formula & space group & case & method & remark & result & measured \\
\hline
orthorhombic GeCu$_2$O$_4$ & Fddd & (110) in-plane biaxial strain of +2% & r²SCAN & - & magnetic moment per atom 0.00 Bohr magnetons per atom & - \\
calcium ferrite-type strontium indate & - & (010) in-plane biaxial strain of -2% & r2SCAN+D3(BJ) & - & direction-averaged optical dielectric constant 4.173; orientationally averaged refractive index in the long-wavelength limit 2.043 & - \\
W2Se3Te & P3m1 & -3% biaxial strain in the (0001) plane & HSE06 & - & theoretical band gap 1.44 eV & - \\
monoclinic Ge$_2$SnSi$_5$ & Cm & - & PBEsol & - & formation enthalpy 0.16 eV atom⁻¹ & - \\
tetragonal yttrium oxytelluride & I4/mmm & - & HSE06 & - & theoretical band gap 1.65 eV & - \\
tetragonal ZrRhAl$_5$ & P4/mmm & - & HISS & - & bulk elastic modulus 128 GPa & - \\
tetragonal AsNO & P-4 & at the lattice parameters of PNO & r²SCAN & doubtful: two programs disagree under PBEsol & average nearest-neighbor distance ⟨d$_{NN}$⟩ 1.711 Å & - \\
In2Ga3As4Sb & R3m & - & HSE06 & - & formation enthalpy -0.32 eV atom⁻¹ & - \\
tetragonal Ag$_2$CdSiTe$_4$ & I-42m & - & r²SCAN & without LO-TO splitting & highest phonon wavenumber at q = 0 (without LO–TO splitting) 346 cm⁻¹ & - \\
monoclinic CaN$_2$Cl$_2$ & C2/m & - & optB86b-vdW & doubtful & hole effective mass m$_h$* harmonically averaged over directions 4.304 m_e & - \\
rhombohedral Zn$_3$Al$_2$Te$_6$ & R3 & - & PBEsol & without LO-TO splitting & highest phonon wavenumber at q = 0 (without LO–TO splitting) 311 cm⁻¹ & - \\
tetragonal CaCuTeF & P4/nmm & (001) in-plane biaxial strain of -1.5% & HSE06 & - & atomic volume 18.9 Å³ per atom & - \\
tetragonal TaVGe & P4/nmm & - & r²SCAN & - & lattice constant a 3.587 Å; unit cell dimension c 7.068 Å; density 11.12 g/cm^3; average nearest-neighbor distance ⟨d$_{NN}$⟩ 2.579 Å; mean separation ⟨d⟩ between tantalum and its 5 closest neighbors 2.651 Å & - \\
monoclinic PbSi$_4$O$_9$ & C2 & - & PBEsol & doubtful & hole effective mass m$_h$* harmonically averaged over directions 2.509 m_e & - \\
trigonal ZrTi$_3$C$_2$S$_2$ & P3m1 & - & SevenNet-0 (machine-learned potential) & - & bulk elastic modulus 172 GPa & - \\
CdHfAs2 & R-3m & - & PBEsol & - & softest optical mode frequency at q = 0 (negative if unstable) 63.15 cm⁻¹ & - \\
monoclinic Au$_4$PdIn & C2/m & - & PBEsol & - & formation enthalpy -0.17 eV atom⁻¹ & - \\
tetragonal Na$_2$Ag$_2$Br$_3$I & P4/mmm & - & vdW-DF-cx & - & formation enthalpy -1.14 eV atom⁻¹ & - \\
tetragonal Ag$_2$RaSiS$_4$ & I-42m & - & PBEsol & - & C$_{13}$ 42.25 GPa; C$_{33}$ 57.34 GPa; C$_{44}$ 17.70 GPa; ν$_{VRH}$ 0.370; longitudinal sound velocity v$_l$ (polycrystalline) 3.788 km s⁻¹; S-wave velocity of the polycrystalline material 1.722 km s⁻¹ & - \\
tetragonal AgNi$_2$VS$_4$ & P-42m & uniaxially strained by -1.2% along [110] & r²SCAN & - & lattice constant a 5.328 Å; unit cell dimension c 5.817 Å; density 4.068 g/cm^3; average nearest-neighbor distance ⟨d$_{NN}$⟩ 2.253 Å; shortest bond length from Ni to its first coordination sphere 2.222 Å; d$_{max}$ from Ni to its first coordination shell 2.223 Å & - \\
orthorhombic SnPbGe$_2$ & Pmc2$_1$ & (001) in-plane biaxial strain of +0.8% & r²SCAN & without LO-TO splitting & highest phonon wavenumber at q = 0 (without LO–TO splitting) 222 cm⁻¹ & - \\
orthorhombic GaAl$_3$AsP$_2$Sb & Amm2 & - & HISS & - & theoretical band gap 1.37 eV & - \\
gamma-nickel orthosilicate & - & under biaxial strain of +1.6% in the (110) plane, other dimensions fixed & Hartree-Fock & without LO-TO splitting & highest phonon wavenumber at q = 0 (without LO–TO splitting) 879 cm⁻¹ & unstrained Ni2SiO4 (Fd-3m): highest zone-centre phonon = 848 cm⁻¹ (Raman) \\
tetragonal Zr$_3$NbPd$_2$ & P4/mmm & - & HSE06 & - & theoretical band gap 0.00 eV & - \\